DFT results

Al6TeO12 (C2/m, No. 12)
functional: DFT (r2SCAN)
phonon thermal conductivity κph in the direction where it is highest, from the Boltzmann equation with r2SCAN at 300 K: 15.27 W m-1 K-1

zinc-blende MgSe, temperature: 300
functional: DFT (r2SCAN)
phonon thermal conductivity κph in the direction where it is highest, from the Boltzmann equation with r2SCAN at 300 K: 26.85 W m-1 K-1
κL (avg., isotopically pure, 300 K, r2SCAN-BTE): 29.80 W m-1 K-1
4ph scattering rate Γ_4ph normalised by the total rate for heat-carrying modes at 300 K (BTE with r2SCAN force constants): 15.9 %
phonon mean free path at 50% cumulative lattice thermal conductivity at 300 K (BTE, r2SCAN): 88.6 nm
lattice thermal conductivity along the a axis at 300 K from the Boltzmann transport equation with r2SCAN: 26.85 W m-1 K-1
b-axis κl at T = 300 K obtained by solving the BTE with the r²SCAN functional: 26.85 W m-1 K-1

HgAs2 (P4_32_12, No. 96)
functional: DFT (r2SCAN)
phonon thermal conductivity κph in the direction where it is highest, from the Boltzmann equation with r2SCAN at 300 K: 1.39 W m-1 K-1

Bi7TaO16 (P-1, No. 2), temperature: 300
functional: DFT (r2SCAN)
phonon thermal conductivity κph in the direction where it is highest, from the Boltzmann equation with r2SCAN at 300 K: 4.20 W m-1 K-1
κL (avg., isotopically pure, 300 K, r2SCAN-BTE): 3.28 W m-1 K-1
4ph scattering rate Γ_4ph normalised by the total rate for heat-carrying modes at 300 K (BTE with r2SCAN force constants): 12.6 %
phonon mean free path at 50% cumulative lattice thermal conductivity at 300 K (BTE, r2SCAN): 15.6 nm
lattice thermal conductivity along the a axis at 300 K from the Boltzmann transport equation with r2SCAN: 3.25 W m-1 K-1
b-axis κl at T = 300 K obtained by solving the BTE with the r²SCAN functional: 3.32 W m-1 K-1

Y5Mg4In17Sn4N30 (P3, No. 143), temperature: 300, grain: 50
functional: DFT (r2SCAN)
phonon thermal conductivity κph in the direction where it is highest, from the Boltzmann equation with r2SCAN at 300 K: 16.21 W m-1 K-1
κL (avg., isotopically pure, 300 K, r2SCAN-BTE): 14.74 W m-1 K-1
4ph scattering rate Γ_4ph normalised by the total rate for heat-carrying modes at 300 K (BTE with r2SCAN force constants): 4.0 %
phonon mean free path at 50% cumulative lattice thermal conductivity at 300 K (BTE, r2SCAN): 129.9 nm
lattice thermal conductivity along the a axis at 300 K from the Boltzmann transport equation with r2SCAN: 16.21 W m-1 K-1
b-axis κl at T = 300 K obtained by solving the BTE with the r²SCAN functional: 16.21 W m-1 K-1

ZnPt3O7 (R-3, No. 148), temperature: 300
functional: DFT (r2SCAN)
phonon thermal conductivity κph in the direction where it is highest, from the Boltzmann equation with r2SCAN at 300 K: 69.36 W m-1 K-1
κL (avg., isotopically pure, 300 K, r2SCAN-BTE): 49.90 W m-1 K-1
4ph scattering rate Γ_4ph normalised by the total rate for heat-carrying modes at 300 K (BTE with r2SCAN force constants): 7.0 %
phonon mean free path at 50% cumulative lattice thermal conductivity at 300 K (BTE, r2SCAN): 288.0 nm
lattice thermal conductivity along the a axis at 300 K from the Boltzmann transport equation with r2SCAN: 69.36 W m-1 K-1
b-axis κl at T = 300 K obtained by solving the BTE with the r²SCAN functional: 69.36 W m-1 K-1

GaAlF6 (R-3, No. 148), temperature: 300, grain: 20
functional: DFT (r2SCAN)
phonon thermal conductivity κph in the direction where it is highest, from the Boltzmann equation with r2SCAN at 300 K: 15.27 W m-1 K-1
κL (avg., isotopically pure, 300 K, r2SCAN-BTE): 12.42 W m-1 K-1
4ph scattering rate Γ_4ph normalised by the total rate for heat-carrying modes at 300 K (BTE with r2SCAN force constants): 6.9 %
phonon mean free path at 50% cumulative lattice thermal conductivity at 300 K (BTE, r2SCAN): 24.1 nm
lattice thermal conductivity along the a axis at 300 K from the Boltzmann transport equation with r2SCAN: 10.96 W m-1 K-1
b-axis κl at T = 300 K obtained by solving the BTE with the r²SCAN functional: 10.96 W m-1 K-1

MgCdS2 (P3m1, No. 156), temperature: 300
functional: r2SCAN+rVV10
phonon thermal conductivity κph in the direction where it is highest, from the Boltzmann equation with r2SCAN at 300 K: 11.20 W m-1 K-1
κL (avg., isotopically pure, 300 K, r2SCAN-BTE): 8.80 W m-1 K-1
4ph scattering rate Γ_4ph normalised by the total rate for heat-carrying modes at 300 K (BTE with r2SCAN force constants): 18.3 %
phonon mean free path at 50% cumulative lattice thermal conductivity at 300 K (BTE, r2SCAN): 34.4 nm
lattice thermal conductivity along the a axis at 300 K from the Boltzmann transport equation with r2SCAN: 11.20 W m-1 K-1
b-axis κl at T = 300 K obtained by solving the BTE with the r²SCAN functional: 11.20 W m-1 K-1

Sr2MgBi2 (Cmc21), temperature: 300
functional: r2SCAN+rVV10
phonon thermal conductivity κph in the direction where it is highest, from the Boltzmann equation with r2SCAN at 300 K: 2.01 W m-1 K-1
κL (avg., isotopically pure, 300 K, r2SCAN-BTE): 1.55 W m-1 K-1
4ph scattering rate Γ_4ph normalised by the total rate for heat-carrying modes at 300 K (BTE with r2SCAN force constants): 8.9 %
phonon mean free path at 50% cumulative lattice thermal conductivity at 300 K (BTE, r2SCAN): 27.7 nm
lattice thermal conductivity along the a axis at 300 K from the Boltzmann transport equation with r2SCAN: 2.01 W m-1 K-1
b-axis κl at T = 300 K obtained by solving the BTE with the r²SCAN functional: 1.19 W m-1 K-1

verbeekite (PdSe2)
functional: DFT (r2SCAN)
phonon thermal conductivity κph in the direction where it is highest, from the Boltzmann equation with r2SCAN at 300 K: 11.47 W m-1 K-1

ZnSi2PN5 (P2_1, No. 4)
functional: DFT (r2SCAN)
phonon thermal conductivity κph in the direction where it is highest, from the Boltzmann equation with r2SCAN at 300 K: 20.65 W m-1 K-1

Li3Zr4Ni4In3Sn (R3m), temperature: 300
functional: DFT (r2SCAN)
phonon thermal conductivity κph in the direction where it is highest, from the Boltzmann equation with r2SCAN at 300 K: 7.60 W m-1 K-1
κL (avg., isotopically pure, 300 K, r2SCAN-BTE): 7.99 W m-1 K-1
4ph scattering rate Γ_4ph normalised by the total rate for heat-carrying modes at 300 K (BTE with r2SCAN force constants): 6.1 %
phonon mean free path at 50% cumulative lattice thermal conductivity at 300 K (BTE, r2SCAN): 42.0 nm
lattice thermal conductivity along the a axis at 300 K from the Boltzmann transport equation with r2SCAN: 7.48 W m-1 K-1
b-axis κl at T = 300 K obtained by solving the BTE with the r²SCAN functional: 7.48 W m-1 K-1

2H-GeC, temperature: 300
functional: DFT (r2SCAN)
phonon thermal conductivity κph in the direction where it is highest, from the Boltzmann equation with r2SCAN at 300 K: 241.54 W m-1 K-1
κL (avg., isotopically pure, 300 K, r2SCAN-BTE): 935.16 W m-1 K-1
4ph scattering rate Γ_4ph normalised by the total rate for heat-carrying modes at 300 K (BTE with r2SCAN force constants): 1.8 %
phonon mean free path at 50% cumulative lattice thermal conductivity at 300 K (BTE, r2SCAN): 398.2 nm
lattice thermal conductivity along the a axis at 300 K from the Boltzmann transport equation with r2SCAN: 241.54 W m-1 K-1
b-axis κl at T = 300 K obtained by solving the BTE with the r²SCAN functional: 241.54 W m-1 K-1

ScBO3 (Cmcm, No. 63), temperature: 300
functional: DFT (r2SCAN)
phonon thermal conductivity κph in the direction where it is highest, from the Boltzmann equation with r2SCAN at 300 K: 23.71 W m-1 K-1
κL (avg., isotopically pure, 300 K, r2SCAN-BTE): 18.37 W m-1 K-1
4ph scattering rate Γ_4ph normalised by the total rate for heat-carrying modes at 300 K (BTE with r2SCAN force constants): 6.1 %
phonon mean free path at 50% cumulative lattice thermal conductivity at 300 K (BTE, r2SCAN): 33.8 nm
lattice thermal conductivity along the a axis at 300 K from the Boltzmann transport equation with r2SCAN: 23.71 W m-1 K-1
b-axis κl at T = 300 K obtained by solving the BTE with the r²SCAN functional: 13.44 W m-1 K-1
observed: ScBO3 (R-3c): thermal conductivity 23 W/(m K) (along c, 300 K, absolute steady-state longitudinal heat flow)

ZnGa2GeN4 (I-4, No. 82), temperature: 300
functional: DFT (r2SCAN)
phonon thermal conductivity κph in the direction where it is highest, from the Boltzmann equation with r2SCAN at 300 K: 87.96 W m-1 K-1
κL (avg., isotopically pure, 300 K, r2SCAN-BTE): 98.01 W m-1 K-1
4ph scattering rate Γ_4ph normalised by the total rate for heat-carrying modes at 300 K (BTE with r2SCAN force constants): 3.4 %
phonon mean free path at 50% cumulative lattice thermal conductivity at 300 K (BTE, r2SCAN): 373.3 nm
lattice thermal conductivity along the a axis at 300 K from the Boltzmann transport equation with r2SCAN: 87.96 W m-1 K-1
b-axis κl at T = 300 K obtained by solving the BTE with the r²SCAN functional: 87.96 W m-1 K-1

CsVW2N6 (I41/a), temperature: 300
functional: DFT (r2SCAN)
phonon thermal conductivity κph in the direction where it is highest, from the Boltzmann equation with r2SCAN at 300 K: 0.80 W m-1 K-1
κL (avg., isotopically pure, 300 K, r2SCAN-BTE): 0.68 W m-1 K-1
4ph scattering rate Γ_4ph normalised by the total rate for heat-carrying modes at 300 K (BTE with r2SCAN force constants): 35.5 %
phonon mean free path at 50% cumulative lattice thermal conductivity at 300 K (BTE, r2SCAN): 0.9 nm
lattice thermal conductivity along the a axis at 300 K from the Boltzmann transport equation with r2SCAN: 0.63 W m-1 K-1
b-axis κl at T = 300 K obtained by solving the BTE with the r²SCAN functional: 0.63 W m-1 K-1

NaGa3N3H (P3m1, No. 156)
functional: DFT (r2SCAN)
phonon thermal conductivity κph in the direction where it is highest, from the Boltzmann equation with r2SCAN at 300 K: 42.51 W m-1 K-1

CuTeSeI (P21/c), temperature: 300
functional: r2SCAN+rVV10
phonon thermal conductivity κph in the direction where it is highest, from the Boltzmann equation with r2SCAN at 300 K: 1.76 W m-1 K-1
κL (avg., isotopically pure, 300 K, r2SCAN-BTE): 1.13 W m-1 K-1
4ph scattering rate Γ_4ph normalised by the total rate for heat-carrying modes at 300 K (BTE with r2SCAN force constants): 10.4 %
phonon mean free path at 50% cumulative lattice thermal conductivity at 300 K (BTE, r2SCAN): 24.7 nm
lattice thermal conductivity along the a axis at 300 K from the Boltzmann transport equation with r2SCAN: 1.75 W m-1 K-1
b-axis κl at T = 300 K obtained by solving the BTE with the r²SCAN functional: 1.08 W m-1 K-1

MgAl2SiN4 (Pmn2_1, No. 31), temperature: 300
functional: r2SCAN+rVV10
phonon thermal conductivity κph in the direction where it is highest, from the Boltzmann equation with r2SCAN at 300 K: 109.91 W m-1 K-1
κL (avg., isotopically pure, 300 K, r2SCAN-BTE): 110.51 W m-1 K-1
4ph scattering rate Γ_4ph normalised by the total rate for heat-carrying modes at 300 K (BTE with r2SCAN force constants): 1.9 %
phonon mean free path at 50% cumulative lattice thermal conductivity at 300 K (BTE, r2SCAN): 269.8 nm
lattice thermal conductivity along the a axis at 300 K from the Boltzmann transport equation with r2SCAN: 105.50 W m-1 K-1
b-axis κl at T = 300 K obtained by solving the BTE with the r²SCAN functional: 101.67 W m-1 K-1

wurtzite BeS, temperature: 300, grain: 1000
functional: DFT (r2SCAN)
phonon thermal conductivity κph in the direction where it is highest, from the Boltzmann equation with r2SCAN at 300 K: 121.07 W m-1 K-1
κL (avg., isotopically pure, 300 K, r2SCAN-BTE): 128.08 W m-1 K-1
4ph scattering rate Γ_4ph normalised by the total rate for heat-carrying modes at 300 K (BTE with r2SCAN force constants): 4.5 %
phonon mean free path at 50% cumulative lattice thermal conductivity at 300 K (BTE, r2SCAN): 149.3 nm
lattice thermal conductivity along the a axis at 300 K from the Boltzmann transport equation with r2SCAN: 121.07 W m-1 K-1
b-axis κl at T = 300 K obtained by solving the BTE with the r²SCAN functional: 121.07 W m-1 K-1

ZrSn3O8 (Pmmm, No. 47), temperature: 300
functional: DFT (r2SCAN)
phonon thermal conductivity κph in the direction where it is highest, from the Boltzmann equation with r2SCAN at 300 K: 42.06 W m-1 K-1
κL (avg., isotopically pure, 300 K, r2SCAN-BTE): 32.99 W m-1 K-1
4ph scattering rate Γ_4ph normalised by the total rate for heat-carrying modes at 300 K (BTE with r2SCAN force constants): 4.0 %
phonon mean free path at 50% cumulative lattice thermal conductivity at 300 K (BTE, r2SCAN): 68.2 nm
lattice thermal conductivity along the a axis at 300 K from the Boltzmann transport equation with r2SCAN: 27.12 W m-1 K-1
b-axis κl at T = 300 K obtained by solving the BTE with the r²SCAN functional: 26.21 W m-1 K-1

Cs3SrBiZrTe3 (P-1, No. 2)
functional: DFT (r2SCAN)
phonon thermal conductivity κph in the direction where it is highest, from the Boltzmann equation with r2SCAN at 300 K: 0.29 W m-1 K-1

K2InGaSn4 (Cc, No. 9), temperature: 300
functional: DFT (r2SCAN)
phonon thermal conductivity κph in the direction where it is highest, from the Boltzmann equation with r2SCAN at 300 K: 1.33 W m-1 K-1
κL (avg., isotopically pure, 300 K, r2SCAN-BTE): 1.21 W m-1 K-1
4ph scattering rate Γ_4ph normalised by the total rate for heat-carrying modes at 300 K (BTE with r2SCAN force constants): 10.0 %
phonon mean free path at 50% cumulative lattice thermal conductivity at 300 K (BTE, r2SCAN): 60.4 nm
lattice thermal conductivity along the a axis at 300 K from the Boltzmann transport equation with r2SCAN: 1.33 W m-1 K-1
b-axis κl at T = 300 K obtained by solving the BTE with the r²SCAN functional: 1.18 W m-1 K-1

ZnBeS2 (P-4m2, No. 115), temperature: 300, grain: 20
functional: DFT (r2SCAN)
phonon thermal conductivity κph in the direction where it is highest, from the Boltzmann equation with r2SCAN at 300 K: 25.10 W m-1 K-1
κL (avg., isotopically pure, 300 K, r2SCAN-BTE): 23.33 W m-1 K-1
4ph scattering rate Γ_4ph normalised by the total rate for heat-carrying modes at 300 K (BTE with r2SCAN force constants): 7.2 %
phonon mean free path at 50% cumulative lattice thermal conductivity at 300 K (BTE, r2SCAN): 236.4 nm
lattice thermal conductivity along the a axis at 300 K from the Boltzmann transport equation with r2SCAN: 25.10 W m-1 K-1
b-axis κl at T = 300 K obtained by solving the BTE with the r²SCAN functional: 25.10 W m-1 K-1

skutterudite Co2Sn3Se3, temperature: 300
functional: DFT (r2SCAN)
phonon thermal conductivity κph in the direction where it is highest, from the Boltzmann equation with r2SCAN at 300 K: 6.09 W m-1 K-1
κL (avg., isotopically pure, 300 K, r2SCAN-BTE): 5.68 W m-1 K-1
4ph scattering rate Γ_4ph normalised by the total rate for heat-carrying modes at 300 K (BTE with r2SCAN force constants): 2.7 %
phonon mean free path at 50% cumulative lattice thermal conductivity at 300 K (BTE, r2SCAN): 112.4 nm
lattice thermal conductivity along the a axis at 300 K from the Boltzmann transport equation with r2SCAN: 5.29 W m-1 K-1
b-axis κl at T = 300 K obtained by solving the BTE with the r²SCAN functional: 5.29 W m-1 K-1

Al4GeAs2Se (I-4, No. 82), temperature: 300
functional: DFT (r2SCAN)
phonon thermal conductivity κph in the direction where it is highest, from the Boltzmann equation with r2SCAN at 300 K: 35.93 W m-1 K-1
κL (avg., isotopically pure, 300 K, r2SCAN-BTE): 37.22 W m-1 K-1
4ph scattering rate Γ_4ph normalised by the total rate for heat-carrying modes at 300 K (BTE with r2SCAN force constants): 8.8 %
phonon mean free path at 50% cumulative lattice thermal conductivity at 300 K (BTE, r2SCAN): 268.1 nm
lattice thermal conductivity along the a axis at 300 K from the Boltzmann transport equation with r2SCAN: 35.93 W m-1 K-1
b-axis κl at T = 300 K obtained by solving the BTE with the r²SCAN functional: 35.93 W m-1 K-1

CuBeAuSnTe4 (I-4, No. 82), temperature: 300
functional: r2SCAN+rVV10
remark: without scattering by electrons
phonon thermal conductivity κph in the direction where it is highest, from the Boltzmann equation with r2SCAN at 300 K: 1.75 W m-1 K-1
κL (avg., isotopically pure, 300 K, r2SCAN-BTE): 1.65 W m-1 K-1
lattice thermal conductivity along the a axis at 300 K from the Boltzmann transport equation with r2SCAN: 1.75 W m-1 K-1
b-axis κl at T = 300 K obtained by solving the BTE with the r²SCAN functional: 1.75 W m-1 K-1
c-axis lattice thermal conductivity at 300 K from the Boltzmann transport equation with r2SCAN: 1.41 W m-1 K-1

Zn5SeS4 (I-4m2, No. 119)
functional: DFT (r2SCAN)
phonon thermal conductivity κph in the direction where it is highest, from the Boltzmann equation with r2SCAN at 300 K: 19.69 W m-1 K-1

ZrSnO4 (Cmmm, No. 65), temperature: 300
functional: DFT (r2SCAN)
phonon thermal conductivity κph in the direction where it is highest, from the Boltzmann equation with r2SCAN at 300 K: 39.65 W m-1 K-1
κL (avg., isotopically pure, 300 K, r2SCAN-BTE): 30.40 W m-1 K-1
4ph scattering rate Γ_4ph normalised by the total rate for heat-carrying modes at 300 K (BTE with r2SCAN force constants): 3.8 %
phonon mean free path at 50% cumulative lattice thermal conductivity at 300 K (BTE, r2SCAN): 63.5 nm
lattice thermal conductivity along the a axis at 300 K from the Boltzmann transport equation with r2SCAN: 25.22 W m-1 K-1
b-axis κl at T = 300 K obtained by solving the BTE with the r²SCAN functional: 23.77 W m-1 K-1

CaCo2SiO6 (C2/m, No. 12), temperature: 300
functional: r2SCAN+rVV10
phonon thermal conductivity κph in the direction where it is highest, from the Boltzmann equation with r2SCAN at 300 K: 38.96 W m-1 K-1
κL (avg., isotopically pure, 300 K, r2SCAN-BTE): 28.58 W m-1 K-1
4ph scattering rate Γ_4ph normalised by the total rate for heat-carrying modes at 300 K (BTE with r2SCAN force constants): 4.2 %
phonon mean free path at 50% cumulative lattice thermal conductivity at 300 K (BTE, r2SCAN): 38.4 nm
lattice thermal conductivity along the a axis at 300 K from the Boltzmann transport equation with r2SCAN: 38.94 W m-1 K-1
b-axis κl at T = 300 K obtained by solving the BTE with the r²SCAN functional: 36.63 W m-1 K-1

Cu2CdSiSe2S2 (C2)
functional: DFT (r2SCAN)
phonon thermal conductivity κph in the direction where it is highest, from the Boltzmann equation with r2SCAN at 300 K: 3.51 W m-1 K-1

Ru2SeS3 (P2_1, No. 4), temperature: 300
functional: DFT (r2SCAN)
phonon thermal conductivity κph in the direction where it is highest, from the Boltzmann equation with r2SCAN at 300 K: 21.10 W m-1 K-1
κL (avg., isotopically pure, 300 K, r2SCAN-BTE): 20.98 W m-1 K-1
4ph scattering rate Γ_4ph normalised by the total rate for heat-carrying modes at 300 K (BTE with r2SCAN force constants): 1.9 %
phonon mean free path at 50% cumulative lattice thermal conductivity at 300 K (BTE, r2SCAN): 90.0 nm
lattice thermal conductivity along the a axis at 300 K from the Boltzmann transport equation with r2SCAN: 19.96 W m-1 K-1
b-axis κl at T = 300 K obtained by solving the BTE with the r²SCAN functional: 19.89 W m-1 K-1